First-principles data

Compound & Space group & Theory & Remark & Formation energy from the elements [eV per atom] & lab value \\
\hline
ordered Nb3Al0.5Ga0.5 & Pm-3 & HSE06 & - & -0.24 & - \\
Ir2Si & P-62m & LDA & doubtful: it includes the strain energy of another functional's geometry & -0.30 & - \\
Ni3In & I4/mmm & MS-PBEl & - & -0.02 & Ni3In (P63/mmc): formation enthalpy -47.1 kJ/mol (at 298 K) \\
ordered AgGaS0.5Te1.5 & P3m1 & BEEF-vdW & - & -0.06 & - \\
SrCa3Ag6In2 & Pm & r²SCAN & - & -0.34 & - \\
CdAl2O4 & P-42m & LDA & - & -2.61 & CdAl2O4 (cubic): formation enthalpy -1916.9 kJ/mol (298 K) \\
LaYGe2 & Amm2 & LDA & - & -0.87 & - \\
V2PdCu & P4/mmm & LDA & - & -0.02 & - \\
ordered SnS0.5Se0.25Te0.25 & C2/m & HSE06 & - & -0.32 & - \\
TaZr2CN2 & I4mm & r²SCAN & - & -1.39 & - \\
Ca2Ni3Au & R-3m & r²SCAN & - & -0.28 & - \\
Cu2GeSe3 & Cmc21 & vdW-DF2 & - & -0.26 & Cu2GeSe3 (Cc): formation enthalpy -173.9 kJ/mol (powder, 298 K, EMF with a solid Cu+ electrolyte) \\
CuNiGe4 & R-3m & HSE06 & - & 0.03 & - \\
HfVTi2N4 & Cmmm & rSCAN & doubtful: it includes the strain energy of another functional's geometry & -1.78 & - \\
PbSnS2 & R-3m & r²SCAN & - & -0.55 & - \\
ordered AgAlSe0.5S1.5 & C2 & r2SCAN+D4 & doubtful: it includes the strain energy of another functional's geometry & -0.89 & - \\
Na3TaS2Se2 & Fmm2 & PET-OMAD-S (machine-learned potential) & - & -1.03 & - \\
Ga2Al4N5As & Cm & HSE06 & - & -0.85 & - \\
Zr6CdGa & Pm-3 & r²SCAN & - & -0.23 & - \\
C3Si2 & I4_1/amd & r²SCAN & - & 0.65 & - \\
Y2InS & R-3m & HSE06 & - & -1.40 & - \\
LiIrTe2 & P6_3/mmc & SCAN & doubtful: it includes the strain energy of another functional's geometry & -0.49 & - \\
Nb5VN3 & Cm & r²SCAN & - & -1.03 & - \\
Na2Ni3Se4 & Fmmm & WC & doubtful: it includes the strain energy of another functional's geometry & -0.52 & - \\
Ta2NbMo3 & P4/mmm & PBEsol & - & -0.17 & - \\
Ta4VCN4 & P3m1 & LDA & doubtful: it includes the strain energy of another functional's geometry & -1.29 & - \\
TaMn4Rh & F-43m & r2SCAN+rVV10 & - & 0.08 & - \\
PbSnSeTe & Pmm2 & SCAN & - & -0.37 & - \\
ordered CdSnS1.5Se0.5 & Cm & vdW-DF3-opt1 & doubtful: it includes the strain energy of another functional's geometry & -0.55 & - \\
MgYCu2Ga2 & P-3m1 & PBEsol & - & -0.41 & - \\
NbRh2Zn & I4/mmm & PET-OMAD-S (machine-learned potential) & - & -0.52 & - \\
InSnP & F-43m & r²SCAN & - & 0.43 & - \\